{"compound": "Al1 N2 Sc1", "space_group": "R-3m, #166", "method": "RPBE", "calculated minimum direct band gap [eV]": 2.626}
{"compound": "Cd2 Hg1 S3", "space_group": "Imm2, #44", "system": "-0.75% biaxial strain in the (001) plane", "method": "PBE+rVV10L", "calculated minimum direct band gap [eV]": 0.504}
{"compound": "Li1 Sb1 Te2", "space_group": "R-3m, #166", "system": "-1% biaxial strain in the (0001) plane", "method": "LAK", "calculated minimum direct band gap [eV]": 1.084}
{"compound": "SiO2", "space_group": "P6422", "system": "-3.6% biaxial strain in the (11-20) plane", "method": "PBE", "calculated minimum direct band gap [eV]": 5.965, "experimental value": "unstrained SiO2 (P42/mnm): optical gap 8.75 eV (single crystal, 290 K, optical absorption threshold)"}
{"compound": "Pt1 S4 Zr1", "space_group": "P2/m, #10", "method": "GW (G₀W₀@PBE)", "calculated minimum direct band gap [eV]": 1.354}
{"compound": "Be2 F6 Zn1", "space_group": "C222, #21", "system": "+0.8% biaxial strain in the (001) plane", "method": "r2SCAN", "calculated minimum direct band gap [eV]": 6.722}
{"compound": "Al5 In1 N6", "space_group": "P-3m1, #164", "method": "PBE+D3", "calculated minimum direct band gap [eV]": 3.538}
{"compound": "As1 Hg1 I1 Zn1", "space_group": "P3m1, #156", "system": "on the lattice of CdZnAsI", "method": "HSE06", "calculated minimum direct band gap [eV]": 0.555}
{"compound": "theta-aluminium oxide", "system": "+2.25% shear strain between [001] and [010]", "method": "PBE+D3(BJ)", "calculated minimum direct band gap [eV]": 4.758, "experimental value": "unstrained Al2O3 (α, R-3c): band gap 8.8 eV (300 K)"}
{"compound": "Ge1 Si2", "space_group": "Cm, #8", "system": "-2% uniaxial strain along [010]", "method": "GFN1-xTB (tight binding)", "calculated minimum direct band gap [eV]": 0.519}
{"compound": "HfGeO4 (hafnium germanate)", "space_group": "R-3m, #166", "method": "PBEsol", "calculated minimum direct band gap [eV]": 4.473}
{"compound": "Ba2LaTaO6", "space_group": "C2/m", "system": "-2% biaxial strain in the (001) plane", "method": "LAK", "calculated minimum direct band gap [eV]": 4.519}
{"compound": "TaNO", "space_group": "C2/m", "method": "PBEsol", "calculated minimum direct band gap [eV]": 2.405, "experimental value": "smallest direct gap 2.59 eV (powder, optical)"}
{"compound": "PtTe2 (platinum ditelluride)", "system": "free-standing 2D crystal, +4% biaxial strain in its plane", "method": "HSE06@PBE", "calculated minimum direct band gap [eV]": 0.955}
{"compound": "HgZnSiSe2S2", "space_group": "P-4", "system": "+3% biaxial strain in the (110) plane", "method": "optB86b-vdW", "calculated minimum direct band gap [eV]": 1.171}
{"compound": "InGaAlP3", "space_group": "P3m1", "system": "-2% biaxial strain in the (0001) plane", "method": "GW (G₀W₀@LDA)", "calculated minimum direct band gap [eV]": 1.988}
{"compound": "In2 N3 Y1", "space_group": "P-3m1, #164", "system": "on the lattice of YSc2N3", "method": "PBE", "calculated minimum direct band gap [eV]": 1.199}
{"compound": "2H-carborundum", "system": "-1% biaxial strain in the (0001) plane", "method": "PBE", "calculated minimum direct band gap [eV]": 4.070, "experimental value": "unstrained SiC (cubic, F-43m): smallest direct gap 6.0 eV (300 K)"}
{"compound": "In2GaAl2N5", "space_group": "R3m", "method": "PBE+D3(BJ)", "calculated minimum direct band gap [eV]": 0.879}
{"compound": "ZnTe (zinc telluride)", "space_group": "P63mc, #186", "method": "HSEsol", "calculated minimum direct band gap [eV]": 2.156, "experimental value": "ZnTe (F-43m): band gap 2.39 eV (2 K)"}
{"compound": "As3 Ga1 In2", "space_group": "I-4m2, #119", "method": "r2SCAN", "calculated minimum direct band gap [eV]": 0.409}
{"compound": "Ag1 K1 Te1", "space_group": "P4/nmm, #129", "system": "+1% uniaxial strain along [100]", "method": "HSE03", "calculated minimum direct band gap [eV]": 1.428}
{"compound": "O8 Si1 Sn3", "space_group": "Cmmm, #65", "method": "PBE0@PBE", "calculated minimum direct band gap [eV]": 3.578}
{"compound": "SnGeSSe3", "space_group": "P3m1", "method": "GLLB-SC", "calculated minimum direct band gap [eV]": 0.875}